HSE06 fit to orders, Monte Carlo gives BaFe2O4 (Cmc21) (transition: Néel) a T_N (HSE06, fit to magnetic configurations) of 715 K. Measurements on it find a Néel temperature of 900 K.

HSE06 fit to orders, Monte Carlo gives YMoO<sub>3</sub> (No. 62) (transition: Néel) a T_N (HSE06, fit to magnetic configurations) of 267 K.

HSE06 fit to orders, Monte Carlo gives tetragonal BiFeO<sub>3</sub> (remark: classical, and 386 K with the quantum factor) a T_N (HSE06, fit to magnetic configurations) of 275 K. In experiments on BiFeO3 (R3c), the Néel temperature is 639.6 K (by neutron diffraction, on a single crystal).

HSE06 fit to orders, Monte Carlo predicts that BiFeO<sub>4</sub> (No. 109) (transition: Néel) has a T_N (HSE06, fit to magnetic configurations) of 169 K.

HSE06 fit to orders, Monte Carlo gives orthorhombic ErCrO<sub>3</sub> (transition: Néel) a T_N (HSE06, fit to magnetic configurations) of 64 K. As measured, it has a Néel temperature of 133 K (Cr sublattice).

HSE06 fit to orders, Monte Carlo gives TbFeO3 (Pnma) a T_N (HSE06, fit to magnetic configurations) of 494 K. Experiment gives it a Néel temperature of 653 K (perovskite, Fe sublattice ordering, slightly canted).

HSE06 fit to orders, Monte Carlo gives Mn5O8 (C2/m) (transition: Néel) a T_N (HSE06, fit to magnetic configurations) of 75 K. Measurements on it find a Néel temperature of 136 K (roughly).

HSE06 fit to orders, Monte Carlo predicts that Fe<sub>2</sub>O(PO<sub>4</sub>) (No. 15) (transition: Néel) has a T_N (HSE06, fit to magnetic configurations) of 354 K. In the lab, Fe2O(PO4) (Pnma) shows a Néel temperature of 250 K.